Computed values

We ran DFT (LDA) on SnSiO4 [C2221] and found that its theoretical band gap is 3.14 eV.

When ordered Zr₀.₅Ti₀.₅TaSi₂ [#25] (keeping the ZrTiV₂Si₄ lattice) is calculated with AM05, the theoretical band gap is 0.00 eV.

When rock-salt nickel(II) oxide is calculated with RPBE (remark: not the ground state), the theoretical band gap is 0.00 eV. In experiments on it, the band gap is 4.2 eV (probably from optical gap).

When SnHfO₄ [#164] (+1% biaxial strain parallel to (0001)) is calculated with DFT (LDA), the theoretical band gap is 1.97 eV.

We ran PBE0@PBE on HgInAsS₃ [#9] (keeping the AgHgAsS₃ lattice) (remark: doubtful: the step to a band edge, which was taken from another method's bands, may not hold here) and found that its theoretical band gap is 1.06 eV.

We ran PBE0@PBE on InGa3P2As2 [Pmm2] (+1% biaxial strain in the (001) plane) and found that its theoretical band gap is 2.06 eV.

When scheelite-type hafnium germanate (uniaxial strain ∥ [110]: +0.75%) is calculated with DFT-r2SCAN, the theoretical band gap is 4.98 eV.

We ran DFT-PBEsol on NaBrF₂ [#166] (keeping the NaIF₂ lattice) and found that its theoretical band gap is 2.72 eV.

We ran GLLB-SC on sodium thioantimonate (Na₃SbS₄) [#217] (uniaxial strain ∥ [111]: +2%) and found that its theoretical band gap is 3.52 eV.

We ran HSE06@PBE on hexagonal boron nitride (+1% biaxial strain parallel to (0001)) and found that its theoretical band gap is 4.73 eV. When unstrained BN (hexagonal, P63/mmc) is measured, the band gap is 6.0 eV.

When PdPtNi2O4 [C2/m] is calculated with DFT-PBE, the theoretical band gap is 0.00 eV.

We ran DFT-PBE on TaBiC₂ [#186] and found that its theoretical band gap is 0.87 eV.

When Sb₂SeTe₂ [#160] (uniaxial strain ∥ [11̄00]: +0.5%) is calculated with DFT (LDA), the theoretical band gap is 0.18 eV. In experiments on unstrained Sb2SeTe2 (alloy, R-3m), the band gap is 0.38 eV (4.2 K, infrared transmission).

We ran DFT-PBE on ordered Ga₀.₅Al₀.₅N [#156] and found that its theoretical band gap is 2.70 eV.

We ran RPBE on ZnMnS₂ [#8] (+1% biaxial strain parallel to (001)) and found that its theoretical band gap is 1.45 eV.

We ran DFT-r2SCAN on ordered RuGe₀.₂₅Si₀.₇₅ [#146] and found that its theoretical band gap is 0.25 eV.